[BLYP] Hf2VCN2 [Cm] (remark: doubtful: it includes the strain energy of another functional's geometry): E_f = -1.00 eV atom⁻¹
[r2SCAN+SOC] HfIrGa5 [P4/mmm]: E_f = -0.43 eV atom⁻¹
[HSE06] ordered Mg₀.₄Hg₀.₄Zn₀.₂Se [R3m]: calculated energy band gap = 1.17 eV
[HSE06] W2MnCr3 [Amm2]: volume = 12.7 A^3/atom
[r2SCAN+rVV10] Pb₃Si₅ (lead silicide) [Pmm2]: DOS near E_F (about ±0.4 eV) = 0.229 states/eV per atom
[PBEsol] YAgSSe [Cmm2], +2.25% [010] uniaxial strain, lateral dimensions fixed: lowest zone-centre optic mode frequency (negative when imaginary) = 39.43 cm-1
[PBEsol] Ag-In compound AgIn [Pmma]: mass per unit volume = 9.368 g cm⁻³, nearest-neighbor distance averaged over all atoms = 2.904 Å, lattice parameter a = 5.075 Å, b-axis lattice constant = 3.060 Å, lattice constant c = 5.083 Å, In-site bond length averaged over the 12 nearest neighbours = 3.042 Å
[r2SCAN+SOC] Hf2GaSb3 [P-4m2]: volume = 22.1 A^3/atom
[PBEsol] Mg2Zn3O5 [I4/mmm], +2% biaxial strain in the (001) plane: strain-induced change in total energy = 5.742 meV atom⁻¹, average in-plane stress (tensile positive) = 4.780 GPa
[r2SCAN] KLiS (potassium lithium sulfide) [P6̄m2]: E_f = -1.37 eV atom⁻¹
[LDA] In5Ga2P3Bi4 [R3m]: DOS near E_F (about ±0.4 eV) = 0.192 states/eV per atom
[r2SCAN] Ba-La compound Ba₃La [Cmmm], constrained to the Ba₃Sr lattice: calculated energy band gap = 0.00 eV
[PBEsol] Al₂Tl₂OSe₃ [P3m1]: volume = 20.1 A^3/atom
[PBEsol+D3(BJ)] CaGa2Se2Te2 [C2]: directionally averaged hole effective mass (harmonic mean) = 1.058 m₀
[rVV10] TiSn₃S₃Se₅ [P3m1] (remark: doubtful: the gap is so narrow that the bands may be inverted): electron effective mass = 0.60 m₀
[DD-RSH-CAM+SOC] TlGaO₂Cl₂ [C2/c]: calculated energy band gap = 4.14 eV
[PBEsol] Pt-Zn compound Pt₃Zn₅ [Cmmm]: volume = 13.9 A^3/atom
[HSE06] LaCoNiAs₂ (lanthanum cobalt nickel arsenide) [I4̄m2], uniaxial strain ∥ [001]: -1%: calculated energy band gap = 0.00 eV
[r2SCAN0] NaBe₄As₃ (sodium beryllium arsenide) [P4/mmm]: calculated energy band gap = 1.67 eV
[LDA] ZrRhCuSi₂ (zirconium rhodium copper silicide) [I4̄m2]: DOS near E_F (about ±0.2 eV) = 0.510 states/eV per atom
[rev-vdW-DF2] silicon phosphide [P3̄m1], (0001)-plane biaxial strain: -1%: calculated minimum direct energy gap = 1.944 eV [expt.: unstrained SiP (Cmc21): band gap = 1.71 eV]
[HSE06+BSE] rock-salt SrO [Fm-3m], -1.6% biaxial strain in the (001) plane: refractive index at 589 nm including excitonic effects = 2.080 [expt.: unstrained SrO (Fm-3m): refractive index = 1.87 (average index)]
[r2SCAN] Ti2RuRh [Fm-3m]: DOS near E_F (about ±0.2 eV) = 0.889 states/eV per atom, ⟨v_F⟩ = 3.371 10⁵ m/s, Hill shear modulus = 69.96 GPa, Hill-averaged Young's modulus = 189.5 GPa, elastic modulus C11 = 292.5 GPa, elastic modulus C12 = 179.5 GPa
[PBEsol+D3(BJ)] ordered Cs₁.₅K₀.₅AuAs [Pm]: E_f = -0.48 eV atom⁻¹